Calculated properties

Calculations on Ga4HgP4Se (space group R3m) with DFT-r2SCAN yield an average volume per atom of 21.7 Å3/atom. Calculations on Al3Y5C4 (space group P4/mbm) with DFT-r2SCAN yield an average volume per atom of 17.4 Å3/atom. With DFT-r2SCAN, we obtain for Al2Ag4Ca (space group I4/mmm) an average volume per atom of 18.5 Å3/atom. Calculations on Sr2ErTaO6 (space group P21/c) with DFT-r2SCAN yield an average volume per atom of 13.9 Å3/atom. With r2SCAN+rVV10, we obtain for Pd3Nb2Se8 (space group Pbam) an average volume per atom of 22.3 Å3/atom. With r2SCANh, we obtain for Sn8SrBa7O16 (space group P1) an average volume per atom of 19.4 Å3/atom. With DFT-r2SCAN, we obtain for Ti2Ga2O7 (space group P21/c) an average volume per atom of 12.5 Å3/atom. With r2SCAN+rVV10, we obtain for MnNi2Se3 (space group P21/m) an average volume per atom of 18.9 Å3/atom. With r2SCANh, we obtain for Hf3InN (space group Cmcm) an average volume per atom of 17.7 Å3/atom. Calculations on ZrPt11S24 (space group R-3) with r2SCAN+rVV10 yield an average volume per atom of 19.4 Å3/atom. With DFT-r2SCAN, we obtain for PtPd2AgS4 (space group P42/m) an average volume per atom of 18.4 Å3/atom. Measurements on PdSe2 (Pbca) find a volume of 21.20 Å³/atom (diffraction). With DFT-r2SCAN, we obtain for PdSe2 (space group C2/c) an average volume per atom of 21.0 Å3/atom. When ZrC (Fm-3m) is measured, the volume is 12.98 Å³/atom (298 K, diffraction). With DFT-r2SCAN, we obtain for rock-salt ZrC an average volume per atom of 13.1 Å3/atom. Calculations on BaSn3O4 (space group P-62c) with DFT-r2SCAN yield an average volume per atom of 19.5 Å3/atom. Calculations on Hf12Mg4N15H (space group I4/mmm) (without spin polarization) with DFT-r2SCAN yield an average volume per atom of 11.3 Å3/atom. Calculations on Sc3Te (space group Cmcm) with DFT-PBEsol yield an average volume per atom of 22.8 Å3/atom. With r2SCANh, we obtain for Sn7Be8HfAs16 (space group I-4) an average volume per atom of 22.1 Å3/atom. Calculations on HfNd63 (space group Fm-3m) with DFT-r2SCAN yield an average volume per atom of 35.2 Å3/atom. Calculations on MnLaC (space group P4/nmm) with r2SCAN+rVV10 yield an average volume per atom of 17.4 Å3/atom. With DFT-r2SCAN, we obtain for Li2CuGe (space group F-43m) an average volume per atom of 12.9 Å3/atom. Calculations on AlGeTe3 (space group R-3) with r2SCAN+rVV10 yield an average volume per atom of 29.5 Å3/atom. Calculations on BiY3O7 (space group Cmcm) with r2SCANh yield an average volume per atom of 13.7 Å3/atom. Experiment gives PdTe2 (P-3m1) a volume of 23.90 Å³/atom (113 K, diffraction). Calculations on PdTe2 (space group P-3m1) with rev-vdW-DF2 yield an average volume per atom of 24.7 Å3/atom. Calculations on Cu56Si8N (space group F-43m) (without spin polarization) with DFT-r2SCAN yield an average volume per atom of 11.5 Å3/atom.